Calculated properties

- Cu$_{5}$Al$_{7}$ (Amm2): r2SCAN density of states within about 0.4 eV of the Fermi level 0.300 states/eV per atom
- CoNi3Ag2 (P3m1): N12 density of states within about 0.2 eV of the Fermi level 1.130 states/eV per atom, spin polarisation near the Fermi level -69.94 %, largest spin moment on one atom 1.681 μB
- Ti8Rh (I4/mmm): HSE06 calculated band gap 0.00 eV
- Ag$_{2}$SbInTe$_{4}$ (C2): HSE06 volume 35.9 Å³/atom
- USb (P63/mmc), started as wurtzite: PBEsol lowest optical phonon at the zone centre (negative if imaginary) 28.16 cm⁻¹
- Ni$_{4}$Ag$_{5}$Cu (P4/mmm): r2SCAN density 10.01 g/cm³, mean distance to the nearest neighbour 2.679 Å, lattice constant a 2.732 Å, lattice constant c 18.62 Å, mean distance from the Ag site to its 12 nearest neighbours 2.699 Å
- Sb2Se2Te (R-3m), +2% uniaxial strain along [0001]: r2SCAN+D3(BJ) volume 29.2 Å³/atom; vs expt.: unstrained Sb2Se2Te (R3m): volume = 28.79 Å³/atom (diffraction)
- TiNb3SSe7 (P3m1): N12 (remark: doubtful: it includes the strain energy of another functional's geometry) energy of formation -0.89 eV/atom
- Li$_{2}$HgGeS$_{2}$Se$_{2}$ (Fmm2): r2SCAN elastic Debye temperature 226.6 K
- B6NSb5 (Pmm2): r2SCAN energy of formation 0.46 eV/atom
- baddeleyite titanium dioxide, uniaxial [010] strain of +3%: PBEsol volume 9.6 Å³/atom; vs expt.: unstrained TiO2 (P21/c): volume = 8.68 Å³/atom (diffraction)
- chalcopyrite silver indium sulfide (I$\bar{4}$2d): PET-OMat-S (machine-learned potential) energy of formation -0.45 eV/atom